Calculated properties

According to GGA-PBEsol, Sc3In2N5 (I4/mmm) (+1.5% biaxial strain in the (110) plane, other dimensions held) has a computed band gap of 0.3 eV.

At the GGA-PBE level, MnPtGe (P63/mmc) shows a volume of 15 Å³ per atom.

At the GGA-PBE level, ordered Ga0.5Al0.5As0.5Sb0.5 (P3m1) (-0.8% uniaxial strain along [0001]) shows an energy relative to the unstrained cell of 0.635 meV/atom and a uniaxial stress, positive in tension of -0.898 GPa.

At the GGA-PBEsol level, C11b Cr2Al (I4/mmm) shows a density of 5.939 g/cm³, a mean distance to the nearest neighbour of 2.434 Å, a lattice constant a of 2.923 Å, a lattice constant c of 8.575 Å and a mean distance from the Al site to its 14 nearest neighbours of 2.709 Å. In the lab, it shows a density of 5.633 g/cm³ (X-ray) and a = 3.005, c = 8.648 Å (C11b).

At the WC level, LuNi5 (P6/mmm) (-1.2% biaxial strain in the (11-20) plane) shows a density of states within about 0.2 eV of the Fermi level of 1.014 states/eV per atom, a spin polarisation near the Fermi level of -20.13 % and a largest spin moment on one atom of 0.330 μB.

At the r²SCANh level, CsNiCl3 (P63/mmc) (+2.4% uniaxial strain along [0001]) shows a computed band gap of 3.7 eV. Measurements on unstrained CsNiCl3 (P63/mmc) find an optical gap of 3.51 eV (powder, diffuse reflectance).

At the GGA-PBE level, Rb4FeSbCl12 (P4/mmm) (-1% biaxial strain in the (001) plane) shows a largest spin moment on one atom of 3.871 μB, an energy relative to the unstrained cell of 0.483 meV/atom and a mean in-plane stress, positive in tension of -0.164 GPa.

At the SevenNet-0 (machine-learned potential) level, BaCa2PbO (P4/mmm) shows a volume of 28 Å³ per atom.

At the mBJ level, ilmenite NaSbO3 (R-3) shows a computed band gap of 4.8 eV. As measured, it has a band gap of 3.6 eV (ilmenite).

At the GGA-PBE level, WMoN2 (P3m1) (+1% uniaxial strain along [11-20]) shows a mean transverse strain of -0.306 %.

At the PET-OMat-S (machine-learned potential) level, TiSi7C8 (P3m1) (-1.5% biaxial strain in the (0001) plane) shows a volume of 11 Å³ per atom.

At the GGA-PBE level, ZnO (P42/mnm) (remark: doubtful: it includes the strain energy of another functional's geometry) shows a formation energy of -1.4 eV per atom. When ZnO (zincite, P63mc) is measured, the formation enthalpy is -83.7 kcal/mol (298 K).